{"compound": "cubic barium difluoride", "method": "an estimate of Eu²⁺'s light (r²SCAN+U ΔSCF and a learned potential's force constants, scaled to measurement)", "Eu²⁺ 5d-4f PL energy (est.) [eV]": 2.89}